Computed values

| crystal | symmetry | theory | remark | magnetic moment [μ_B/atom] | observed |
|---|---|---|---|---|---|
| GaAlO3 | R3c | r²SCAN | - | 0.00 | - |
| Mn2VO6 | P21/c | r²SCAN+U | - | 0.00 | - |
| Lu2TiO5 | Pnma | r²SCAN+U | - | 0.00 | - |
| BaAg4O3 | Ibam | r²SCAN | - | 0.00 | - |
| LaTh3Cr8Si8 | P4/mmm | r²SCAN | - | 0.00 | - |
| K2Ag4Te3 | C2/m | r²SCAN+rVV10 | - | 0.00 | - |
| Ta3Fe3BiSb2 | P3m1 | r²SCAN | - | 0.00 | - |
| Ba4CoS5 | P21/m | r²SCAN | - | 0.00 | - |
| CrTeI | F-43m | r²SCAN+rVV10 | - | 0.00 | - |
| NiCu4P2 | Ibam | r²SCAN+rVV10 | - | 0.00 | - |
| Lu2MoO5 | C2/m | r²SCAN | - | 0.00 | - |
| CoAlCrBSe6 | P3 | r²SCAN+rVV10 | the magnetic order is undecided | 0.29 | - |
| TlCuMoSe2S2 | C2 | r²SCAN | - | 0.00 | - |
| SrZrO3 | Imma | r²SCAN | - | 0.00 | - |
| Hf2Cr | P4/nmm | r²SCAN+rVV10 | - | 0.00 | - |
| Mn2CoGa | P42/mnm | r²SCAN | - | 0.00 | Mn2CoGa (F-43m): saturation moment per atom 0.5125 μB (polycrystal, 5 K, SQUID VSM magnetisation) |
| Y2TiN2 | Cmm2 | r²SCAN | - | 0.02 | - |
| Be12Sb4O21 | Imm2 | r²SCAN | - | 0.00 | - |
| GaSnO2 | P-3 | r²SCAN+rVV10 | - | 0.00 | - |
| Cu2HfO4 | I41/a | r²SCAN | - | 0.00 | - |
| InB | P2/m | r²SCAN | - | 0.00 | - |
| Co3RhIrPt | R3 | r²SCAN | - | 1.28 | - |
| Al4GeO8 | P-4m2 | HSE06 | - | 0.00 | - |
| SrMnGeO5 | P-3m1 | r²SCAN+U | - | 0.00 | - |
| FeGaGe2 | P-3m1 | r²SCAN | - | 0.00 | - |
| TiSb2 | I4/mcm | r²SCAN+D4 | - | 0.00 | - |
| HgF2 | Cmce | r²SCAN | - | 0.00 | - |
| Fe3Ni3Sb4 | P4/mmm | r²SCAN+rVV10 | the magnetic order is undecided | 0.79 | - |
| BiAsS3 | P1 | r²SCAN+rVV10 | - | 0.00 | - |
| NiHf2GeTe5 | P-3m1 | r²SCAN+rVV10 | - | 0.00 | - |
| pre-perovskite PbTiO3 | I4/m | r²SCAN+rVV10 | - | 0.00 | - |
| MoCoPt2 | C2/m | r²SCAN | the magnetic order is undecided | 0.49 | - |